Computed values

When Cd3SeTe2 in P3m1 is calculated with DFT-PBE, the volume per atom is 34.0 Å^3/atom.
When Cu6SnSb in Pmm2 (+3% uniaxial strain along [001], other dimensions held) is calculated with BLYP (remark: doubtful: it relaxed to a cell whose proportions differ from the given one's by over 8%), the DOS within ~0.2 eV of EF is 0.313 states/eV per atom, the strain-induced change in total energy is 2.852 meV per atom and the uniaxial stress (tension positive) is 1.830 GPa.
We ran rev-vdW-DF2 on tetragonal ordered In0.5Ga0.5Se in P4/ncc and found that its volume per atom is 25.9 Å^3/atom.
When tetragonal O5TaV in I4mm (pressure: 2 GPa) is calculated with DFT-PBEsol (remark: doubtful: the gap is so narrow that the bands may be crossed or inverted), the calculated minimum direct band gap is 0.142 eV.
When MnNiP2 in P-3m1 is calculated with DFT-PBEsol, the crystallographic density Dx is 5.991 g cm⁻³, the mean distance to the closest neighbouring atom is 2.290 Å, the cell length a is 3.301 Å, the lattice constant c is 5.156 Å and the mean distance d_avg of the 6 nearest atoms from the Mn site is 2.324 Å.
We ran DFT-PBE on cubic ordered Sc0.25In0.75N in Pm-3m (ε_biax = -1.5% in the (001) plane) and found that its lowest optical-branch frequency at the BZ center (negative for an imaginary mode) is 105.5 1/cm.
When rhombohedral Mg2PbTe4Zn in R3m is calculated with AM05, the calculated bandgap is 1.26 eV.
When monoclinic HfO8Ti2Zr in Pm is calculated with DFT-PBE, the cell length a is 6.170 Å, the length of lattice vector b is 3.649 Å, the lattice constant c is 6.877 Å, the crystallographic density Dx is 5.694 g cm⁻³, the mean distance to the closest neighbouring atom is 1.911 Å and the lattice angle β of the conventional cell is 111.6 deg.
When monoclinic CoFe in C2/m is calculated with MEAM (force field), the ΔE vs. P21/m order is 4.016 meV per atom.
When monoclinic C3N3NbTi5 in Cm (-0.8% uniaxial strain parallel to [100]) is calculated with DFT-r2SCAN, the DOS within ~0.4 eV of EF is 0.319 states/eV per atom, the strain-induced change in total energy is 1.025 meV per atom and the uniaxial stress (tension positive) is -3.806 GPa.
When tetragonal Ge5S2SeTe2 in I4mm is calculated with DFT-PBE, the harmonic average of the effective mass of holes over crystal directions is 0.163 m_e.
We ran PET-OMAD-S (machine-learned potential) on Sr in C2/m and found that its incompressibility is 12 GPa. When Sr (Fm-3m) is measured, the bulk modulus is 12.1 GPa.
We ran DFT-HSE06 on trigonal AlB3N4 in P3m1 (ε_biax = +2% in the (11-20) plane) and found that its calculated bandgap is 4.70 eV.
When TaTiN2 in P4/mmm (+0.8% biaxial strain in the (001) plane) is calculated with CHGNet 0.3.0 (machine-learned potential), the strain-induced change in total energy is 1.081 meV per atom and the ⟨σ∥⟩ (tension positive) is 1.889 GPa.
When LaScO3 in P3m1 is calculated with DFT-PBE, the lowest optical-branch frequency at the BZ center (negative for an imaginary mode) is 124.5 1/cm, the average high-frequency dielectric constant is 4.952, the long-wavelength index of refraction (isotropic average) is 2.225 and the ne − no is -0.053. Measurements on LaScO3 (Pnma) find a refractive index of 2.15 (film, ellipsometry at 400 nm).
We ran SCAN on GeWO5 in Amm2 (remark: doubtful) and found that its DOS within ~0.4 eV of EF is 0.099 states/eV per atom.
We ran PET-OMAD-S+D3(BJ) (machine-learned potential) on hexagonal AlBBaF2O3 in P-62c (+0.75% uniaxial strain parallel to [0001]) and found that its strain-induced change in total energy is 0.161 meV per atom and its uniaxial stress (tension positive) is 0.593 GPa.
When hydrophilite (CaCl2) (ε_biax = +1% in the (100) plane) is calculated with DFT-PBEsol, the strain-induced change in total energy is 0.577 meV per atom and the ⟨σ∥⟩ (tension positive) is 0.396 GPa.
When a 2D slab of GaS (+1.6% in-plane uniaxial strain perpendicular to the shortest lattice vector, other dimensions fixed) is calculated with HSE06@PBE, the calculated bandgap is 3.10 eV.
When hexagonal ordered FeSe0.5S0.5 in P-6m2 (in the Ti2SeS lattice) is calculated with HSE03, the maximum spin magnetic moment on a single atom is 3.493 μB.
When hexagonal CdTe in P6_222 is calculated with DFT-PBEsol (remark: doubtful), the lattice constant c is 10.27 Å.
When rock salt NTi (ε_biax = +3% in the (001) plane, all other strains zero) is calculated with DFT-PBE, the DOS within ~0.2 eV of EF is 0.464 states/eV per atom, the Fermi velocity averaged over the Fermi surface is 6.544 10⁵ m/s, the strain-induced change in total energy is 34.30 meV per atom and the ⟨σ∥⟩ (tension positive) is 17.53 GPa.
We ran DFT-PBEsol on trigonal ordered W0.5Mo0.5Al5 in P312 and found that its volume per atom is 15.1 Å^3/atom.
We ran DFT-PBEsol on orthorhombic ordered MoGe0.5Si1.5 in Amm2 and found that its formation energy from the elements is -0.49 eV atom⁻¹.
We ran PBE+D3(BJ) on hexagonal ordered In0.5Ga0.5S in P6_3mc and found that its volume per atom is 23.8 Å^3/atom.
When tetragonal Li2O6PTa in P4/m (pressure: 2 GPa) is calculated with MACE-MPA-0+D3(BJ) (machine-learned potential) (remark: without LO-TO splitting), the highest-frequency Γ mode without LO–TO splitting is 917 1/cm.
We ran DFT-r2SCAN on cubic CN3Zr4 in Pm-3m and found that its DOS within ~0.2 eV of EF is 0.286 states/eV per atom, its Hill-averaged shear modulus GH is 166.6 GPa, its isotropic Young's modulus in the Voigt–Reuss–Hill (VRH) scheme is 411.0 GPa, its c11 is 536.4 GPa, its c12 is 117.0 GPa and its c44 is 142.8 GPa.
When monoclinic Cd2N4WZn in Pc (ε_biax = +1.5% in the (001) plane) is calculated with DFT-r2SCAN, the d_max from W to its first coordination shell is 1.893 Å and the ε⊥ (normal to the (001) plane) is -1.547 %.
When SrCaSn2O6 in P4/mmm is calculated with SevenNet-0 (machine-learned potential), the incompressibility is 143 GPa.
We ran DFT-HSE06 on monoclinic GeO8Ti2Zr in P2 (+3% uniaxial deformation along [010], cell otherwise fixed) and found that its calculated bandgap is 4.15 eV.
We ran PET-OMat-S+D3(BJ) (machine-learned potential) on orthorhombic ordered Sn0.5Si0.5O2 in Cmmm and found that its lowest optical-branch frequency at the BZ center (negative for an imaginary mode) is 114.2 1/cm.
We ran DFT-PBEsol on a 2D slab of SeSnTe (in the WTeSe lattice) and found that its mean distance to the closest neighbouring atom is 2.744 Å, its distance between the outermost atomic planes is 6.799 Å and its mean distance d_avg of the 8 nearest atoms from the Sn site is 3.162 Å.